Calculated properties

DFT (PBEsol) gives In2AlGaN3Sb [Cm] a volume of 18.0 Å³ per atom. hybrid DFT (HSE06) predicts that HfZr₂ [P6/mmm, hexagonal] has a density of states within about 0.2 eV of the Fermi level of 0.512 states/eV per atom and a mean Fermi velocity of 3.688 10⁵ m/s. HISS gives GeSc₂Se [R3̄m, rhombohedral] a lowest optical phonon at the zone centre (negative if imaginary) of 139.7 cm⁻¹. hybrid DFT (HSE06) gives NbPt₂Se₈Sn [P2/m, monoclinic] (remark: doubtful: it includes the strain energy of another functional's geometry) an energy of formation of -0.50 eV per atom. DFT (r2SCAN) gives In₂NV₂ [R3̄m, rhombohedral] a density of states within about 0.2 eV of the Fermi level of 0.656 states/eV per atom. DFT (PBEsol) predicts that AlPtSr₂ [R3m, rhombohedral] (ε_[112̄0] = +1%, uniaxial) has a density of states within about 0.2 eV of the Fermi level of 0.822 states/eV per atom, a mean Fermi velocity of 4.100 10⁵ m/s, an energy relative to the unstrained cell of 0.187 meV/atom and a uniaxial stress, positive in tension of 0.206 GPa. r2SCAN+SOC gives CN₂Ti₆Zr₃ [C2/m, monoclinic] (biaxially strained by +1.6% in the (001) plane) a density of states within about 0.4 eV of the Fermi level of 0.663 states/eV per atom, an energy relative to the unstrained cell of 6.971 meV/atom and a mean in-plane stress, positive in tension of 4.396 GPa. LAK predicts that YZrPSe [R3m] has a volume of 22.2 Å³ per atom. DFT (PBEsol) gives LiRhSnTi [F4̄3m, cubic] a static permittivity of 32.8. r2SCAN+rVV10 gives As₂GeTe₄ [R3̄m, rhombohedral] (biaxially strained by +1.2% in the (0001) plane) (remark: without LO-TO splitting) a top optical phonon of 194 cm⁻¹. DFT (r2SCAN) gives Cd₂Rb₂SSe₂ [C2/m, monoclinic] a volume of 31.6 Å³ per atom. rVV10 predicts that ordered AgGaS₁.₅Te₀.₅ [P3m1, trigonal] has a density of states within about 0.2 eV of the Fermi level of 0.350 states/eV per atom. N12 predicts that AlCZr₃ [Pm3̄m, cubic] has an energy of formation of -0.59 eV per atom. optB88-vdW gives CuZn2Al [Pmm2] an energy of formation of -0.03 eV per atom. DFT-LDA gives BaNaO₆Ta₂ [P4/mmm, tetragonal] an energy of formation of -3.18 eV per atom. DFT (PBEsol) predicts that ordered In₀.₅Ga₀.₂₅Al₀.₂₅P₀.₇₅Sb₀.₂₅ [Cm, monoclinic] ((001) in-plane biaxial strain of +2%, no out-of-plane cell relaxation) (remark: without LO-TO splitting) has a top optical phonon of 359 cm⁻¹. vdW-DF-cx predicts that IrPtW₂ [Cmmm, orthorhombic] has a density of states within about 0.2 eV of the Fermi level of 0.595 states/eV per atom, a mean Fermi velocity of 4.784 10⁵ m/s and an energy relative to the Pmm2 structure of 55.65 meV/atom. DFT (r2SCAN) gives Au₂BaP₄ [Fddd, orthorhombic] (remark: without LO-TO splitting) a top optical phonon of 454 cm⁻¹. HSEsol gives Ca₄PdZn [P4/mmm, tetragonal] a density of states within about 0.2 eV of the Fermi level of 0.600 states/eV per atom. hybrid DFT (HSE06) predicts that BeHgS₂ [R3m, rhombohedral] has a volume of 19.6 Å³ per atom. DFT (PBEsol) gives ordered AlP₀.₅Sb₀.₅ [R3m, rhombohedral] (at 4 GPa) a volume of 23.3 Å³ per atom. SevenNet-l3i5 (machine-learned potential) gives B₂CNiRhY [I4̄m2, tetragonal] a bulk modulus of 187 GPa. hybrid DFT (HSE06) predicts that Li2GaO2F [P-3m1] has a calculated band gap of 6.43 eV. optB88-vdW gives As₂SiZn [R3m, rhombohedral] a density of states within about 0.2 eV of the Fermi level of 0.159 states/eV per atom and a mean Fermi velocity of 4.049 10⁵ m/s. SevenNet-0 (machine-learned potential) gives AgAuIn₂ [Pm, monoclinic] a lowest optical phonon at the zone centre (negative if imaginary) of 35.42 cm⁻¹. DFT (r2SCAN) gives IrRuSi₂Zr [I4̄m2, tetragonal] (cell parameters taken from ZrRuCoSi₂) a resistivity at 300 K of 16.2 μΩ cm. DFT (r2SCAN) predicts that Mo₄N₃ [I4/mmm, tetragonal] (cell parameters taken from Nb₄N₃) has a mean distance to the nearest neighbour of 2.175 Å and a mean distance from the Mo site to its first shell of neighbours of 2.206 Å. DFT (PBEsol) predicts that NbNi₂Rh [P4/mmm, tetragonal] has a density of states within about 0.2 eV of the Fermi level of 0.495 states/eV per atom, a mean Fermi velocity of 2.377 10⁵ m/s, a shear modulus (Hill average) of 121.3 GPa, a Young's modulus (Hill average) of 313.0 GPa, an elastic constant C11 of 375.2 GPa and an elastic constant C12 of 204.2 GPa. DFT (r2SCAN) gives zircon-type LuPO4 [I41/amd] (+3% uniaxial strain along [001]) (remark: without LO-TO splitting) a top optical phonon of 1053 cm⁻¹. In experiments on unstrained LuPO4 (I41/amd), the highest zone-centre phonon is 1067 cm⁻¹ (295 K, micro-Raman). r2SCAN-L predicts that Mg₃Zr [P6̄m2, hexagonal] has a volume of 21.9 Å³ per atom. DFT (PBEsol) gives ordered LiLuS₀.₅Te₁.₅ [C2, monoclinic] a bulk modulus of 26 GPa. hybrid DFT (HSE06) gives Ba₂CuIr [Amm2, orthorhombic] a calculated band gap of 0.00 eV.